DFT results

[PBEsol] Hf2SiGeO8 [Cmmm, No. 65]: bulk modulus B0 = 243 GPa
[r2SCAN] Pt2HgSe3 [P-3m1], Au substituting for Pt (6-fold site), 12.5% Au: a = 7.487 Å, unit-cell edge length c = 5.361 Å, average distance from the impurity site to the 6 nearest atoms = 2.639 Å, lattice volume change on a per-atom basis = 0.763 %
[SCAN] Pd [Fm-3m]: direction-averaged Drude plasma frequency = 7.412 eV, ⟨ρλ⟩ (orientational average) = 4.383 10⁻¹⁶ Ω m²; vs experiment: plasma energy = 5.46 eV (Drude fit by eye to infrared optical constants)
[LDA] CuPt-type InGaP2(11-20) surface, film thickness 8.0 Å: ionization potential = 5.5 eV
[LDA] MgCd4ZnSeS5 [Pm, No. 6]: me* = 0.13 m_0
[MACE-MPA-0 (machine-learned potential)] TiSiO4 [I41md, No. 109]: lowest optical-branch frequency at the BZ center (negative for an imaginary mode) = 152.8 1/cm
[r2SCAN] ZrNbN2(11-20) surface [P-6m2, No. 187], film thickness 9.2 Å: density of states N(E) averaged over approximately EF ± 0.2 eV = 0.497 states/eV per atom
[MACE-MPA-0 (machine-learned potential)] CoCuAl2 [P4/mmm] (remark: without LO-TO splitting): highest phonon wavenumber at q = 0 (without LO–TO splitting) = 346 1/cm
[HSEsol] normal spinel MgIn2O4: calculated band gap = 3.4 eV
[HSE06@PBE] Mg4ZnO5 [C2/m, No. 12]: calculated widest band gap in the vicinity of the Fermi level = 5.479 eV, calculated E_gap (HOMO-LUMO) = 5.479 eV
[HSE06@PBE] 3R-MoTe2, freestanding sheet, N = 2 layers (remark: doubtful): ionization potential = 4.9 eV; vs experiment: MoTe2 (P63/mmc): ionisation energy = 4.9 eV ((0001) face, photoemission)
[PBE+D3(BJ)] NbMoSe4 [Pmma, No. 51], freestanding sheet, N = 2 layers: cleavage energy = 0.6 J/m²